DFT results

We ran r2SCAN on β-LiUO2(AsO4) (space group P-1) and found that its computed band gap is 2.66 eV. We ran r2SCAN+rVV10 on IrP$_{2}$O$_{5}$ (space group P321, trigonal) and found that its computed band gap is 0.00 eV. When BaSiN$_{2}$ (space group Cmce, orthorhombic) is calculated with HSE06, the computed band gap is 4.12 eV. When it is measured, the optical gap is 4.1 eV (roughly, at an unstated temperature). When dolomite-type MgSn(BO$_{3}$)$_{2}$ is calculated with an optimally tuned hybrid with spin-orbit coupling, the computed band gap is 7.30 eV. We ran r2SCAN+rVV10 on GeTaSe$_{4}$ (space group P2/c, monoclinic) and found that its computed band gap is 0.00 eV. When MoFeSi (space group Pnma) is calculated with PBEsol, the computed band gap is 0.00 eV. When the strontium scandium arsenide SrSc$_{3}$As$_{3}$ (space group P2$_{1}$/m, monoclinic) is calculated with r2SCAN, the computed band gap is 0.00 eV. When YW4B (space group P21/c) is calculated with r2SCAN, the computed band gap is 0.00 eV. We ran r2SCAN on the gallium zirconium molybdenum nitride GaZr$_{2}$MoN$_{5}$ (space group P2$_{1}$/c, monoclinic) and found that its computed band gap is 0.44 eV. When the sodium copper nickel fluoride Na$_{2}$CuNiF$_{6}$ (space group P2$_{1}$/c, monoclinic) is calculated with r2SCAN, the computed band gap is 1.24 eV. We ran r2SCAN+rVV10 on Ti$_{2}$PN (space group Pbam, orthorhombic) and found that its computed band gap is 0.00 eV. When the lead zinc oxide PbZn$_{2}$O$_{4}$ (space group Imma, orthorhombic) is calculated with HSE06, the computed band gap is 1.68 eV. When YInTe3 (space group Cm) is calculated with r2SCAN+rVV10, the computed band gap is 0.15 eV. When Pd2Au2MoTe5 (space group P4/mmm) is calculated with r2SCAN+rVV10, the computed band gap is 0.00 eV. When Ta2WO8 (space group Cm) is calculated with HSE06, the computed band gap is 3.04 eV. We ran HSE06 on the copper niobium telluride Cu$_{3}$NbTe$_{4}$ (space group P$\bar{4}$2m, tetragonal) and found that its computed band gap is 1.20 eV. We ran HSE06 on the molybdenum ruthenium arsenide MoRuAs$_{2}$ (space group P2$_{1}$, monoclinic) and found that its computed band gap is 0.00 eV. We ran r2SCAN on Ca$_{2}$AsN$_{3}$ (space group Cmc2$_{1}$, orthorhombic) and found that its computed band gap is 3.05 eV. We ran HSEsol on the cesium tantalum selenide CsTaSe$_{3}$ (space group P6$_{3}$/mmc, hexagonal) and found that its computed band gap is 0.00 eV. When the vanadium manganese silicide V$_{3}$Mn$_{2}$Si$_{3}$ (space group P6$_{3}$/mcm, hexagonal) is calculated with r2SCAN, the computed band gap is 0.00 eV. We ran r2SCAN+U on the zinc iron scandium oxide Zn$_{2}$FeScO$_{5}$ (space group Pnma, orthorhombic) and found that its computed band gap is 2.87 eV. We ran HSE06 on CuGa$_{2}$PN$_{4}$ (space group I$\bar{4}$2m, tetragonal) and found that its computed band gap is 2.45 eV. When Hf$_{2}$SiO$_{6}$ (space group P2/c, monoclinic) is calculated with r2SCAN, the computed band gap is 5.34 eV. We ran r2SCAN on the lanthanum technetium carbide La$_{2}$TcC$_{2}$ (space group Pnma, orthorhombic) and found that its computed band gap is 0.00 eV.